monoclinic lithium metavanadate in C2/c, monoclinic
functional: HSE
theoretical bandgap energy: 4.65 eV
experimental value: band gap = 3.1 eV (powder, 295 K, diffuse reflectance)

Pt<sub>2</sub>SnSb in Pmmn, orthorhombic
functional: r²SCAN
E<sub>form</sub>: -0.52 eV/atom

HfN on nitride planes Al·Al·Al·Al·Al·In·Al on GaN at +0% strain, In in channel plane 5
functional: GGA-PBEsol
remark: planes in order from the GaN
2DEG density: 11.5 10¹²/cm²
minimum intralayer buckling δ<sub>min</sub> of the nitride planes: 0.56 Å
depth of the 2DEG: 9.84 Å
sub-band splitting: 0.724 eV

Ru<sub>2</sub>CuAl<sub>3</sub> in P4/mmm, tetragonal, (0 0 1)-oriented surface
functional: r²SCAN
remark: on the Cu side of (001), nearest to Cu
r2SCAN activation energy for H<sub>2</sub> dissociation from the gas phase: 0.13 eV
r²SCAN barrier height ΔE‡ for dissociating adsorbed H<sub>2</sub>: 0.30 eV
r2SCAN transition-state energy for H<sub>2</sub> dissociation: 0.13 eV
E<sub>ads</sub>(dissociated H<sub>2</sub>, adjacent fragments, r2SCAN): -0.97 eV

Si: the Si(001) surface with 1 P and 1 H added, and 3 Si removed, structure ff92e6
functional: our DFT code (PBEsol)
relative energy (starting structure = 0): -2.55 eV

lithium cyanide (LiCN) in Pnma, orthorhombic
functional: r²SCAN+rVV10
theoretical bandgap energy: 5.58 eV

yttrium fluorosulfide (YSF) in R-3m, rhombohedral
functional: r²SCAN
theoretical density: 3.97 g/cm^3
atomisation energy per atom: 5.97 eV/atom
experimental value: YSF (hexagonal β, P63/mmc): density = 3.93 g/cm³ (293 K, directly measured, not X-ray, direct density measurement)

YbNiAl in P-62m, hexagonal
functional: r²SCAN
E<sub>form</sub>: -0.48 eV/atom

NaBaAl<sub>4</sub>O<sub>6</sub>N in F-43m, cubic
functional: r²SCAN
net spin moment: 0.00 μ_B/atom

Mg<sub>2</sub>NbN<sub>3</sub> in Immm, orthorhombic
functional: r²SCAN
mean atomic volume: 10.3 Å3/atom

10^20.65 cm⁻³ Nb-doped WSe<sub>2</sub> from growth at 1100 °C and anion share 0.5
functional: VASP (PBEsol with hybrid band edges)
log₁₀ of the hole density in cm⁻³: 20.65
acceptor level measured from the valence-band edge: 0.139 eV
log₁₀ solid solubility (cm⁻³): 20.86
supersaturation in energy terms: -0.139 eV

Ti<sub>3</sub>Ir<sub>9</sub>Pt<sub>6</sub>H<sub>2</sub> in C222, orthorhombic, (0 1 0)-oriented surface
functional: r²SCAN
work function: 5.72 eV

Tl5P3O10 in C2
functional: r²SCAN+rVV10
theoretical bandgap energy: 3.48 eV

DyNi₂Sb₂(100) surface in P4/nmm
functional: r²SCAN
molecular CH<sub>4</sub> adsorption energy (DFT, r2SCAN): -0.29 eV

Ba<sub>5</sub>Al<sub>4</sub>HfO<sub>13</sub> in P6<sub>3</sub>/mmc, hexagonal
functional: r²SCAN
net spin moment: 0.00 μ_B/atom

BaHfN<sub>2</sub> in P4/nmm, tetragonal
functional: r²SCAN
mean atomic volume: 17.9 Å3/atom

LuSI in R-3m, rhombohedral, (0001)-oriented surface
functional: r²SCAN+rVV10
ionization energy: 6.46 eV

Rb<sub>2</sub>LiScCl<sub>6</sub> in Fm-3m, cubic
functional: HSE
theoretical E<sub>g</sub>^dir: 5.35 eV

YOs<sub>2</sub>RhB<sub>2</sub> in Cmmm, orthorhombic, spin polarization neglected
functional: r²SCAN
theoretical density: 12.40 g/cm^3
atomisation energy per atom: 6.88 eV/atom
density of states at the Fermi level: 0.575 per eV per atom

AcPaO4 in Cmc21
functional: r²SCAN+rVV10
theoretical density: 8.59 g/cm^3
atomisation energy per atom: 7.54 eV/atom

La4Ru3Al5 in Amm2
functional: r²SCAN
theoretical bandgap energy: 0.00 eV

alpha-aluminum hydride
functional: r²SCAN
E<sub>form</sub>: -0.07 eV/atom
experimental value: formation enthalpy = -2.7 kcal/mol (298 K)

CaY<sub>2</sub>Se<sub>4</sub> in Imma, orthorhombic
functional: r²SCAN
net spin moment: 0.00 μ_B/atom

gamma′-TiCo<sub>3</sub>
functional: r²SCAN
net spin moment: 0.71 μ_B/atom

KSc<sub>2</sub>F<sub>7</sub> in Cmmm, orthorhombic, (1 0 0)-oriented surface
functional: r²SCAN
surface energy: 0.38 J/m²

IrSnSb in P2/m, monoclinic
functional: r²SCAN
net spin moment: 0.00 μ_B/atom

CdBr in I4/mmm, tetragonal, (1 0 3)-oriented surface
functional: r²SCAN+rVV10
remark: perhaps lowered by a distortion
surface energy: 0.25 J/m²

TbNiHg in Cmcm, orthorhombic
functional: GGA-PBEsol
theoretical density: 11.86 g/cm^3
density of states at the Fermi level: 0.61 per eV per atom

RbLaPt<sub>4</sub> in R-3m, rhombohedral
functional: r²SCAN
E<sub>form</sub>: -0.74 eV/atom

trigonal barium disilicide in P-3m1, trigonal, (01-11)-oriented surface
functional: GGA-PBE
surface energy: 0.46 J/m²

ZnTe (Li doping 10^20.4/cm³, Al doping 10^20.2/cm³, growth temp. 1000°C, anion share 0.95)
functional: HSE (33% exact exchange) defect energies in mass action
log₁₀ of the hole density in cm⁻³: 19.28

magnesium cyanamide (MgCN<sub>2</sub>) in P6<sub>3</sub>/mmc, hexagonal, interstitial H atom
functional: r²SCAN
binding energy (BE) of one additional H atom: -2.35 eV
relaxation volume of one H interstitial: 2.2 Å3
H-induced change in net cell magnetic moment (one atom added): 1 μ_B